When Ni4TiSiO8 (space group F-43m) (-0.8% uniaxial strain along [001]) is calculated with rigid-ion Morse (force field), the average volume per atom is 10.0 A^3/atom.
When InGaAl2Sb4 (space group P1) (P1 order with 54% unlike pairs) is calculated with r2SCAN meta-GGA, the average volume per atom is 30.7 A^3/atom.
When LiBiO3 (lithium bismuth oxide) (space group R-3c, No. 167) is calculated with DFT (PBEsol), the average volume per atom is 11.9 A^3/atom.
We ran r2SCAN+rVV10 on TiSiO4 (space group F-43m) and found that its average volume per atom is 20.5 A^3/atom.
When Sr3Ti2SnO9 (strontium titanium tin oxide) (space group P4/mmm, No. 123) is calculated with DFT (PBE), the average volume per atom is 12.8 A^3/atom.
We ran PET-OMAD-S (machine-learned potential) on Al4P3N (space group P-43m, No. 215) and found that its average volume per atom is 17.4 A^3/atom.
When Ti3HfCN3 (space group R3m, No. 160) (-1% (0001) biaxial strain) is calculated with optB88-vdW, the average volume per atom is 10.1 A^3/atom.
When AlB7N8 (space group Fmm2) (at 1 GPa) is calculated with GFN1-xTB (tight binding), the average volume per atom is 9.7 A^3/atom.
When intermetallic CsMgBi (space group P4/nmm, No. 129) is calculated with PBEsol+SOC, the average volume per atom is 37.5 A^3/atom.
We ran DFT (PBEsol) on zinc-blende CdTe (space group F-43m) (-0.5% uniaxial strain along [111]) and found that its average volume per atom is 34.1 A^3/atom. Measurements on unstrained CdTe (F-43m) find a volume of 34.01 Å³/atom (diffraction).
We ran LAK on BiTe (bismuth telluride) (space group Fm-3m, No. 225) and found that its average volume per atom is 36.4 A^3/atom. In the lab, it shows a volume of 33.85 Å³/atom (diffraction).
When MgCd2Te3 (magnesium cadmium telluride) (space group P3m1, No. 156) (+1% (0001) biaxial strain) is calculated with DFT (PBEsol), the average volume per atom is 34.3 A^3/atom.